Calculated properties

When a Ni substitutional on S (site 2 of 3) in TiS3 (P21/m) (Ni doping level: 8.33%) is calculated with HISS, the theoretical largest Eg near the Fermi energy is 0.891 eV and the theoretical electronic gap between occupied and empty levels is 0.891 eV. In the lab, undoped TiS3 (P21/m) shows a band gap of 1.0 eV.
When Bi substituting for Cd in CdSiP2 (I-42d) (1 in 10) is calculated with HSEsol (remark: doubtful: the moment doesn't fit the electron count, so bands are partly filled on this k-mesh), the theoretical largest Eg near the Fermi energy is 0.555 eV, the theoretical electronic gap between occupied and empty levels is 0.000 eV, the total magnetization of the cell is 0.750 μB and the largest local spin magnetic moment μ_spin is 0.152 μB. In the lab, undoped CdSiP2 (I-42d) shows a band gap of 2.2 eV.
We ran LDA on Ru substituting for Nb in AuNbS3 (P21/m) (1 in 6) and found that its theoretical electronic gap between occupied and empty levels is 0.000 eV.
We ran r²SCAN on a Zr substitutional on Y in Y2Al3Si2 (C2/m) (site fraction 1/8) and found that its a-axis lattice constant is 10.09 Å, its b lattice parameter is 4.017 Å, its lattice parameter c is 6.583 Å, its average nearest-neighbor distance at the 11-coordinate dopant site is 2.995 Å and its volumetric strain based on volume per atom is -1.703 %.
We ran HSE06 on FeRhS4(010) (P21/c) (11.0 Å thin film) and found that its largest local spin magnetic moment μ_spin is 1.038 μB.
When the (010) surface of Si4C3Ge (Pmn21) (11.5 Å film) is calculated with r2SCAN+D3(BJ), the work function φ is 4.5 eV.
We ran r²SCAN on Ag2CuPSe4 (C2) and found that its a-axis lattice constant is 8.392 Å, its b lattice parameter is 10.58 Å, its lattice parameter c is 5.934 Å, its mass density is 5.580 g/cc, its avg. NN distance rNN is 2.371 Å and its average nearest-neighbor distance around P (CN = 4) is 2.250 Å.
We ran HSE06+D3(BJ) on ScHfTe4 (P2/m) and found that its electronic density of states near the Fermi level (within about 0.2 eV) is 0.306 states/eV per atom.